{"formula": "tetragonal ordered CaHf0.5Ti0.5O3", "sg": "I4/m, no. 87", "case": "uniaxial ε_[100] = +2.4%, ε_⊥ = 0", "xc": "DFT (r2SCAN)", "computed lowest direct bandgap [eV]": 3.323}
{"formula": "body-centered cubic Ag3PO4", "case": "(001) in-plane biaxial strain of +1.5%", "xc": "MACE-MPA-0+D3(BJ) (machine-learned potential)", "atomic volume [Å³ per atom]": 14.0, "experiment": "unstrained Ag3PO4 (P-43n): volume = 13.68 Å³/atom (diffraction)"}